Calculated properties

## SrPd3Si2 [P6/mmm]
r²SCAN results
heat of formation: -0.73 eV/atom

## Ag1 Al3 Sr3 [C2/m]
r²SCAN results
Sr 4d PDOS at E_F (states/eV/Sr atom): 0.60
Ag 4d PDOS at E_F (states/eV/Ag atom): 0.070
Al 3p PDOS at E_F (states/eV/Al atom): 0.86

## Co(IO3)2·4H2O [P21/c]
r2SCAN+rVV10 results
V_zz at the Co nucleus: -10.0 ×10²¹ V/m²
(V_xx − V_yy)/V_zz at the Co site: 0.43
unsigned quadrupole coupling constant (QCC) of Co: 102 MHz
highest zero-field quadrupole resonance frequency of the Co nuclei: 21.4 MHz
V_zz at the I nucleus: -55.2 ×10²¹ V/m²
(V_xx − V_yy)/V_zz at the I site: 0.10

## Ag3 Ca4 Cs1 F12 [Im-3]
r²SCAN results
electron effective mass m_n* (density of states): 0.62 m₀
effective DOS N_c (T = 300 K): 1.2e+19 cm^-3
splitting between the lowest and second-lowest conduction bands: 2.20 eV
m_h* (DOS): 47 m₀
N_v at 300 K: 8e+21 cm^-3
E(VB) − E(VB−1): 0.00 eV

## In2 Ir1 Mg6 [P-62m]
r²SCAN results
ħω_p: 4.83 eV
√⟨v_F²⟩: 8.13 ×10⁵ m/s
ρ_0λ product: 18.3 ×10⁻¹⁶ Ω m²
lowest plasma frequency ω_p: 4.66 eV
plasma frequency along the direction where it is highest: 5.13 eV
ρ × λ (best axis): 16.4 ×10⁻¹⁶ Ω m²

## YCmZr2O7 [Imma]
HSE results
calculated band gap: 4.08 eV

## Ag1 Co2 Sc8 [Imm2]
r²SCAN results
bulk modulus B_0: 70 GPa

## Co4 Fe1 Sc1 [F-43m]
r²SCAN results
minimum Co–Co interatomic distance: 2.37 Å
NN Fe–Co separation: 2.78 Å
NN Sc–Co separation: 2.79 Å

## Ir1 P1 S1 [P213], 193Ir Mössbauer spectrum
r²SCAN results
δ_IS (Ir, rel. to Ir metal): 0.01 mm/s

## lanarkite-type dilead molybdate
HSE results
calculated lowest direct bandgap: 4.07 eV
calculated band-gap energy (incl. SOC): 3.71 eV
calculated minimum vertical band gap in the presence of SOC: 4.00 eV
experiment: band gap = 4.25 eV (single crystal, optical absorption edge)

## MgTi3N4 [Cmmm]
r²SCAN results
G-modulus: 200 GPa
Young's modulus: 478 GPa
lateral contraction ratio ν: 0.19
density: 4.87 g/cm3
modulus of hydrostatic compression: 261 GPa
elastic anisotropy (universal index): 0.00

## Ba1 Ce1 Cs2 Se4 [P2/m]
r2SCAN+rVV10 results
electron effective mass m_n* (density of states): 19 m₀
effective DOS N_c (T = 300 K): 2.1e+21 cm^-3
splitting between the lowest and second-lowest conduction bands: 0.00 eV
hole effective mass m_h*: 0.96 m₀
m_h* (DOS): 0.92 m₀
N_v at 300 K: 2.2e+19 cm^-3

## Hf1 Na2 O6 Re1 [I4/m]
r²SCAN results
volume-specific absorption cross-section σ_abs/V of a small sphere in H₂O (400–700 nm): 1.1 μm²/μm³
volume-specific absorption cross-section σ_abs/V of a small sphere in H₂O (700–1350 nm): 29 μm²/μm³

## Li2 P1 Rb1 [Pmmn]
r²SCAN results
E(VB) − E(VB−1): 0.26 eV

## Cd1 Na2 O4 Zn2 [C2/m]
HSE results
calculated band gap: 2.39 eV

## Cu2 F2 Na2 O7 P2 [C2/c]
r2SCAN+U results
unsigned quadrupole coupling constant (QCC) of Cu: 107 MHz
highest zero-field quadrupole resonance frequency of the Cu nuclei: 54.5 MHz
V_zz at the P nucleus: 5.74 ×10²¹ V/m²
(V_xx − V_yy)/V_zz at the P site: 0.72
V_zz at the F nucleus: 8.50 ×10²¹ V/m²
(V_xx − V_yy)/V_zz at the F site: 0.21